We ran r2SCAN on HfZrN<sub>2</sub> [P-6m2] (+1.6% strain applied along the [1-100] axis) (remark: doubtful) and found that its average band velocity magnitude at E<sub>F</sub> is 4.773 10⁵ m/s.

When L12 ScAl3 [Pm-3m] is calculated with LDA (remark: doubtful), the average band velocity magnitude at E<sub>F</sub> is 7.643 10⁵ m/s.

When FeCoPtNi [Pmmm] is calculated with rSCAN (remark: doubtful), the average band velocity magnitude at E<sub>F</sub> is 4.526 10⁵ m/s.

We ran WC on Cu<sub>3</sub>In [P-3m1] (at a pressure of 4 GPa) and found that its average band velocity magnitude at E<sub>F</sub> is 8.890 10⁵ m/s.

When FeCoNi [Imm2] is calculated with LDA, the average band velocity magnitude at E<sub>F</sub> is 2.059 10⁵ m/s and the largest on-site spin moment is 2.069 Bohr magnetons.

We ran PBEsol on AlCo [Pm-3m] (in the unit cell of SiCo) (remark: doubtful) and found that its average band velocity magnitude at E<sub>F</sub> is 3.156 10⁵ m/s.

When AgVP<sub>2</sub> [R-3m] is calculated with vdW-DF-C09, the average band velocity magnitude at E<sub>F</sub> is 3.221 10⁵ m/s.

When NiAg [P63/mmc] is calculated with LAK, the average band velocity magnitude at E<sub>F</sub> is 4.477 10⁵ m/s and the largest on-site spin moment is 0.702 Bohr magnetons.

We ran r2SCAN on rock-salt EuTe and found that its average band velocity magnitude at E<sub>F</sub> is 1.454 10⁵ m/s and its largest on-site spin moment is 6.569 Bohr magnetons. When EuTe (Fm-3m) is measured, the ordered moment is 6.94 μB (NaCl type, for Eu, extrapolated to 0 K).

When half-Heusler ErNiSb ((001) in-plane biaxial strain of -2.25%) is calculated with RPBE, the average band velocity magnitude at E<sub>F</sub> is 0.516 10⁵ m/s and the largest on-site spin moment is 2.849 Bohr magnetons.

When In<sub>2</sub>AsSb [Pmm2] is calculated with LDA+SOC (remark: doubtful), the average band velocity magnitude at E<sub>F</sub> is 10.11 10⁵ m/s.

When CsCl-type LiAu is calculated with AM05 (remark: doubtful), the average band velocity magnitude at E<sub>F</sub> is 8.752 10⁵ m/s.

We ran PBEsol on CuNi3 [Pm-3m] (at 6 GPa) and found that its average band velocity magnitude at E<sub>F</sub> is 2.718 10⁵ m/s and its largest on-site spin moment is 0.477 Bohr magnetons.

When FeCl<sub>2</sub> [Fm-3m] is calculated with PBE (remark: not the ground state), the average band velocity magnitude at E<sub>F</sub> is 0.437 10⁵ m/s, the spin polarisation of the electronic states near the Fermi level is -100 % and the largest on-site spin moment is 3.425 Bohr magnetons. In experiments on FeCl2 (R-3m), the ordered moment is 4.5 μB (for Fe, neutron diffraction).

When InBi [P4/nmm] (-1.2% strain applied along the [001] axis) is calculated with r2SCAN+D3(BJ), the average band velocity magnitude at E<sub>F</sub> is 6.935 10⁵ m/s.

We ran r2SCAN on LiInAuSn [F-43m] (remark: doubtful) and found that its average band velocity magnitude at E<sub>F</sub> is 9.245 10⁵ m/s.

We ran WC on L1₂-ordered Pt<sub>3</sub>Ag (remark: doubtful) and found that its average band velocity magnitude at E<sub>F</sub> is 4.053 10⁵ m/s.

When Ni<sub>2</sub>ZnCu [Fm-3m] is calculated with r2SCAN, the average band velocity magnitude at E<sub>F</sub> is 6.453 10⁵ m/s.

We ran PBE on α-MnTe [P6<sub>3</sub>/mmc] (+1% strain applied along the [1-100] axis) and found that its average band velocity magnitude at E<sub>F</sub> is 2.813 10⁵ m/s, its largest on-site spin moment is 3.865 Bohr magnetons, its E<sub>strained</sub> − E<sub>unstrained</sub> is 0.240 meV/atom and its uniaxial normal stress (compression negative) is 0.561 GPa. In the lab, unstrained MnTe (NiAs type, P63/mmc) shows an ordered moment of 5 μB (for Mn).

When NbCo [Pm-3m] is calculated with PBEsol, the average band velocity magnitude at E<sub>F</sub> is 3.036 10⁵ m/s, the spin polarisation of the electronic states near the Fermi level is 8.95 % and the largest on-site spin moment is 1.437 Bohr magnetons.

When B1 AgF is calculated with PBEsol, the average band velocity magnitude at E<sub>F</sub> is 2.041 10⁵ m/s.

We ran PBE on NaCl-type SnSb and found that its average band velocity magnitude at E<sub>F</sub> is 12.58 10⁵ m/s, its shear modulus (VRH average) is 26.58 GPa, its polycrystalline Young's modulus (Hill) is 67.59 GPa, its stiffness matrix element C11 is 118.4 GPa, its stiffness matrix element C12 is 14.72 GPa and its stiffness matrix element C44 is 16.41 GPa.

We ran PBE on TaCo<sub>2</sub>Ag [P4/mmm] and found that its average band velocity magnitude at E<sub>F</sub> is 4.100 10⁵ m/s, its polarization-averaged intraband plasma energy is 2.586 eV, its intraband plasma energy for polarisation parallel to the basal plane is 2.769 eV, its bare c-axis plasma frequency ω<sub>p</sub>,c is 2.174 eV, its direction-averaged ρλ is 40.03 10⁻¹⁶ Ω m² and its ab-plane ρ × λ is 35.07 10⁻¹⁶ Ω m².

When Sn2GeC [P-4m2] is calculated with PBE, the average band velocity magnitude at E<sub>F</sub> is 3.804 10⁵ m/s.